rVV10 predicts that TiPtTe4 in #164 has an elastic tensor component C33 of 47.76 GPa, an elastic tensor component C44 of 19.16 GPa and an isotropic Poisson ratio (VRH) of 0.270.

DFT-r2SCAN predicts that ThSi2-type YSi2 ((001)-plane biaxial strain: +1%) has a mean atomic volume of 19.3 A^3/atom. When unstrained YSi2 (P6/mmm) is measured, the volume is 17.53 Å³/atom (diffraction).

HISS gives AgTeF6 in #225 ((111)-plane biaxial strain: +1.6%) a N(E) within ~0.2 eV of EF of 0.241 states/eV per atom, a strain energy per atom of 0.432 meV atom⁻¹ and a ⟨σ∥⟩ (tension positive) of 0.196 GPa.

r2SCANh gives Na2ClBr in #123 a calculated band gap Eg of 6.12 eV.

SOGGA11-X gives PbCaS2 in #166 a calculated minimum vertical band gap of 4.070 eV.

DFT-PBEsol gives Ca2SiO4 in #11 an incompressibility of 106 GPa. In the lab, Ca2SiO4 (P21/c) shows a bulk modulus of 103 GPa (powder).

HSE12s+SOC predicts that Na2PtS2 in #71 (remark: doubtful) has an effective mass of electrons of 0.43 m_e.

DFT-PBEsol predicts that CsSbTe2 in R3m (remark: without LO-TO splitting) has a highest optical phonon frequency at Γ of 151 cm-1.

DFT-r2SCAN gives Y3Sb2Se in P-3m1 an a-axis length of 4.297 Å, a c of 10.47 Å, a crystal density of 5.845 g cm⁻³ and a mean nearest-neighbour (NN) spacing of 3.018 Å.

DFT-r2SCAN gives K3Na6As2P in Immm (+3% biaxial strain in the (010) plane) a strain energy per atom of 6.018 meV atom⁻¹ and a ⟨σ∥⟩ (tension positive) of 1.274 GPa.

MACE-MPA-0 (machine-learned potential) predicts that Nb7Pt in #139 has a VRH shear modulus G of 50.29 GPa, a Hill Young's modulus EH of 140.0 GPa, an elastic tensor component C11 of 280.9 GPa, an elastic tensor component C12 of 203.9 GPa, an elastic tensor component C13 of 165.6 GPa and an elastic tensor component C33 of 315.6 GPa.

SCAN gives CoTeI in #59 ([100] axis strained by +2.4%, remaining dimensions unchanged) a N(E) within ~0.2 eV of EF of 0.303 states/eV per atom.